Computed values

Lu₅Ge₃C (P6₃/mcm, no. 193) by r²SCAN -> lattice constant a 8.233 Å, lattice constant c 6.283 Å
Ca2PtPd3Si4 (C222) by r²SCAN -> lattice constant a 5.834 Å, lattice constant b 5.875 Å, lattice constant c 10.14 Å
HfWTi₂O₈ (P4̄m2, no. 115), nitrogen-on-oxygen substitution (next to 1 Ti and 2 W), doped with 12.5% nitrogen by r²SCAN -> lattice constant a 3.871 Å, lattice constant c 9.843 Å, mean distance from the doped site to its 3 nearest neighbours 1.973 Å, change in volume per atom 3.525 %
thortveitite (Sc₂Si₂O₇) (C2/m, no. 12), iridium-on-scandium substitution, substituted fraction x = 1/6 by r²SCAN -> lattice constant a 6.512 Å, lattice constant b 8.492 Å, lattice constant c 4.680 Å, mean distance from the doped site to its 6 nearest neighbours 2.093 Å, change in volume per atom -0.615 %
Fe₃GaAl₂ (P4/mmm, no. 123), manganese-on-iron substitution (14-fold site), substituted fraction x = 1/12 by GGA-PBEsol -> lattice constant a 2.860 Å, lattice constant c 8.533 Å, mean distance from the doped site to its 14 nearest neighbours 2.661 Å, change in volume per atom 0.734 %
Ag₂MnF₆ (C2/m, no. 12), oxygen-on-fluorine substitution (site 2 of 2), doped with 16.7% oxygen by GGA-PBEsol -> lattice constant a 5.386 Å, lattice constant b 9.246 Å, lattice constant c 4.773 Å, mean distance from the doped site to its nearest neighbour 1.702 Å, change in volume per atom -4.042 %
TiWMo₂Co₁₂ (P6̄m2, no. 187), vanadium-on-molybdenum substitution, substituted fraction x = 1/6 by r²SCAN -> lattice constant a 5.038 Å, lattice constant c 8.084 Å, mean distance from the doped site to its 12 nearest neighbours 2.502 Å, change in volume per atom -0.464 %
FeCo₂Ge₂ (Pmma, no. 51) by GGA-PBEsol -> lattice constant a 4.918 Å, lattice constant b 3.765 Å, lattice constant c 6.657 Å, density 8.595 g/cm³, mean distance to the nearest neighbour 2.387 Å, mean distance from Ge to its 6 nearest neighbours 2.412 Å
Mn₂AlSi (I4/mmm, no. 139) by r²SCAN -> lattice constant a 3.713 Å, lattice constant c 7.176 Å, density 5.537 g/cm³, mean distance to the nearest neighbour 2.582 Å, shortest distance between two atoms 2.582 Å
Hf₂Ti₃VN₆ (Pm, no. 6), oxygen-on-nitrogen substitution (next to 2 Hf, 2 Ti and 2 V), substituted fraction x = 1/12 by r²SCAN -> lattice constant a 4.357 Å, lattice constant b 4.351 Å, lattice constant c 6.892 Å, mean distance from the doped site to its 6 nearest neighbours 2.242 Å, change in volume per atom 0.295 %
HgZn₃S₄ (Pm, no. 6), tellurium-on-sulfur substitution (site 5 of 8), substituted fraction x = 1/16 by r²SCAN -> lattice constant a 6.808 Å, lattice constant b 3.915 Å, lattice constant c 12.95 Å, mean distance from the doped site to its 4 nearest neighbours 2.604 Å, change in volume per atom 2.537 %
CoPS (Pca2₁, no. 29), platinum-on-cobalt substitution, substituted fraction x = 1/8 by r²SCAN -> lattice constant a 5.454 Å, lattice constant b 5.477 Å, lattice constant c 5.445 Å, mean distance from the doped site to its 6 nearest neighbours 2.385 Å, change in volume per atom 3.012 %
TiNb₂Ru₄Al (R3̄m, no. 166), lead-on-aluminum substitution, substituted fraction x = 1/4 by r²SCAN -> lattice constant a 4.394 Å, lattice constant c 21.64 Å, mean distance from the doped site to its 8 nearest neighbours 2.765 Å, change in volume per atom 1.745 %
Ti₅O (C2/c, no. 15) by r²SCAN -> lattice constant a 9.902 Å, lattice constant b 5.101 Å, lattice constant c 7.577 Å
Y₃PtZn₃Si₂, film, in (101̄0) orientation,, slab thickness of about 12 Å, surface indexed in the ordered cell by GGA-PBEsol -> lattice constant a 4.219 Å, lattice constant b 6.773 Å, mean distance to the nearest neighbour 2.665 Å, height between the outermost atoms 10.61 Å
Mn₂Co (I4₁/amd, no. 141) by GGA-PBEsol (remark: not the ground state; doubtful) -> lattice constant a 3.467 Å, lattice constant c 20.79 Å, density 8.975 g/cm³, mean distance to the nearest neighbour 2.415 Å, shortest distance between two atoms 2.405 Å
Sn₂Pt₂S₅Se₃ (P3m1, no. 156) by HSE06+D3 -> lattice constant a 3.645 Å, lattice constant c 22.74 Å
CoPtGe₂ (P2₁/m, no. 11) by r²SCAN -> lattice constant a 5.360 Å, lattice constant b 3.561 Å, lattice constant c 6.115 Å
HfCu₂Si₂ (I4/mmm, no. 139), zinc-on-silicon substitution, substituted fraction x = 1/10 by r²SCAN -> lattice constant a 3.709 Å, lattice constant c 10.22 Å, mean distance from the doped site to its 5 nearest neighbours 2.357 Å, change in volume per atom 0.289 %
MnRh₂Ga (Fm3̄m, no. 225) by r²SCAN -> lattice constant a 6.020 Å
double perovskite Sr₂CaMoO₆ by r²SCAN -> lattice constant a 5.749 Å, lattice constant b 5.870 Å, lattice constant c 9.979 Å; vs measured: a = 5.762 Å (295 K, neutron powder diffraction, on the paper's own axes)
Fe₂Ni₇ (P6̄2m, no. 189), zinc-on-iron substitution, substituted fraction x = 1/6 by GGA-PBEsol -> lattice constant a 6.752 Å, lattice constant c 2.436 Å, mean distance from the doped site to its 11 nearest neighbours 2.465 Å, change in volume per atom 0.355 %
MgLu₂TiO₆ (P2₁/c, no. 14), scandium-on-titanium substitution, substituted fraction x = 1/4 by r²SCAN -> lattice constant a 5.233 Å, lattice constant b 5.568 Å, lattice constant c 9.188 Å, mean distance from the doped site to its 6 nearest neighbours 2.069 Å, change in volume per atom 1.417 %
Cd₃ZnSe₄ (P4̄3m, no. 215), aluminum-on-zinc substitution, substituted fraction x = 1/4 by r²SCAN -> lattice constant a 6.046 Å, mean distance from the doped site to its 4 nearest neighbours 2.429 Å, change in volume per atom 1.226 %